First-principles data

crystal & space group & system & theory & remark & result & experimental value \\
\hline
SnC & P63/mmc & - & rVV10 & - & calculated energy gap 0.00 eV & - \\
scandium copper indium oxide ScCu$_{2}$InO$_{4}$ & C2/m & biaxially strained by +3% in the (010) plane & DFT (PBEsol) & - & volume per atom 13.6 Å3/atom & - \\
KBe2BO3Cl2 & R32 & - & DFT-LDA & - & calculated energy gap 5.33 eV & - \\
Ta-Ru-Ni compound Ta$_{2}$Ru$_{3}$Ni$_{3}$ & Pmmm & - & DFT (PBE) & - & density ρ 12.82 g/cc; mean NN distance 2.644 Å; cell length a 3.739 Å; length of lattice vector b 3.854 Å; c lattice constant 7.561 Å; mean distance between the nickel site and the 12 closest atoms 2.675 Å & - \\
VWS2Se2 & P3m1 & - & DFT (PBE) & doubtful: it includes the strain energy of another functional's geometry & ΔE$_{f}$ -0.75 eV/atom & - \\
ordered W$_{0.5}$Mo$_{0.5}$Se$_{2}$ & Pmmn & biaxially strained by +1% in the (010) plane & PBE+D3(BJ) & - & cell length a 3.313 Å; length of lattice vector b 12.71 Å; c lattice constant 5.739 Å; density ρ 8.189 g/cc; mean NN distance 2.537 Å; shortest Mo–neighbor distance in the first coordination shell 2.536 Å & - \\
In2GaAlP4 & P-4m2 & - & DFT (r2SCAN) & without LO-TO splitting & highest Γ-point phonon frequency 431 cm-1 & - \\
ZrPtAs$_{2}$Br$_{2}$ & Pm & - & DFT-LDA & doubtful: it includes the strain energy of another functional's geometry & ΔE$_{f}$ -0.74 eV/atom & - \\
GeCSi$_{6}$ & Pm & biaxially strained by -4.5% in the (001) plane & revPBE & - & calculated energy gap 0.00 eV & - \\
silicon(IV) oxide (SiO$_{2}$) & Cmce & +1% uniaxial strain parallel to [010] & HSE06@PBE & - & calculated energy gap 7.18 eV & unstrained SiO2 (hexagonal, P3121): band gap = 8.9 eV (direct) \\
beta-tin elemental silicon & I4$_{1}$/amd & - & GFN1-xTB (tight binding) & - & lowest optical phonon frequency at Γ (imaginary shown as negative) 129.9 cm-1 & - \\
Cu$_{2}$HgSiTe$_{4}$ & Ama2 & - & DFT (r2SCAN) & - & density ρ 6.393 g/cc; mean NN distance 2.597 Å; cell length a 8.569 Å; length of lattice vector b 8.631 Å; c lattice constant 12.17 Å & Cu2HgSiTe4 (stannite, I-42m): density = 6.551 g/cm³ (300 K, X-ray) \\
Al$_{2}$NP & P3m1 & biaxially strained by -1.5% in the (0001) plane & B3LYP & - & calculated E$_{g}$^dir 0.587 eV & - \\
ordered Cd$_{0.25}$Zn$_{0.75}$O & Cm & - & r2SCAN+D3(BJ) & doubtful: it includes the strain energy of another functional's geometry & ΔE$_{f}$ -1.51 eV/atom & - \\
α-trisilicon tetranitride & - & - & HSE06@PBE & - & calculated energy gap 6.13 eV & optical gap = 5.6 eV (powder, diffuse reflectance edge) \\
tantalum molybdenum selenide TaMoSe$_{4}$ & - & freestanding sheet, +1.5% in-plane uniaxial strain perpendicular to the shortest lattice vector & rev-vdW-DF2 & - & DOS within ~0.2 eV of E$_{F}$ 0.570 states/eV per atom & - \\
B1 strontium monotelluride & - & biaxially strained by -1.6% in the (001) plane & DFT (PBEsol) & - & volume per atom 35.1 Å3/atom & - \\
GaN5O14 & I-4 & - & HSE06@PBE & - & calculated E$_{g}$^dir 3.952 eV & - \\
tin cadmium oxide SnCdO$_{2}$ & P4mm & same cell size and shape as SnZnO$_{2}$ & revPBE+D3(BJ) & - & calculated energy gap 0.51 eV & - \\
Au-In compound AuIn$_{2}$ & I4/mmm & same cell size and shape as CuIn$_{2}$ & RPBE & - & DOS within ~0.2 eV of E$_{F}$ 0.375 states/eV per atom; ⟨v$_{F}$⟩ 12.38 10⁵ m/s & - \\
Li4AsH & I41/a & - & DFT (PBEsol) & - & volume per atom 14.8 Å3/atom & - \\
ordered MoS$_{1.5}$Se$_{0.5}$ & P3m1 & -1% uniaxial strain parallel to [1$\bar{1}$00] & PBE+D3(BJ) & - & volume per atom 17.7 Å3/atom & - \\
TaNb$_{2}$AsP$_{2}$ & Cm & +2% uniaxial strain parallel to [100] & DFT (r2SCAN) & - & elastic strain energy 3.829 meV atom⁻¹; uniaxial stress σ (positive in tension) 3.890 GPa & - \\
Mg$_{3}$Se$_{2}$S & Cmc2$_{1}$ & - & PET-OMat-S (machine-learned potential) & - & volume per atom 25.6 Å3/atom & - \\